Calculated properties

1. LaFeGe3 (I4mm): LDA volume per atom 18 Å^3/atom; vs experiment: volume 19.01 Å³/atom (295 K, diffraction)